Calculated properties

Formula  Symmetry  System  lab value  Functional  Remark  Result
zinc-blende GaN  F-43m, #216  +1.5% biaxial strain in the (001) plane  unstrained GaN (F-43m): highest zone-centre phonon = 552 cm⁻¹  r2SCAN+D4  without LO-TO splitting  maximum zone-center phonon frequency (no LO-TO splitting) 546 cm-1
Zr3STe5  P3m1  -3% biaxial strain in the (0001) plane, other dimensions held  -  PBE+D3(BJ)  -  mean NN distance 2.792 angstrom; shortest S–X distance (X in the first shell) 2.541 angstrom; longest S bond length in the first coordination shell 2.541 angstrom
Cl2CsTl  P-3m1, #164  on the lattice of CsTlBr2  -  DFT-PBE  -  mean NN distance 3.498 angstrom; mean bond length between the Cl site and its 6 nearest neighbours 3.544 angstrom
beta-N4Sn3  P63/m, #176  -4.5% uniaxial strain along [0001], other dimensions held  unstrained N4Sn3 (γ, spinel, Fd-3m): band gap = 1.6 eV (direct, approximate)  PBE0@PBE  -  computed direct band gap 2.159 eV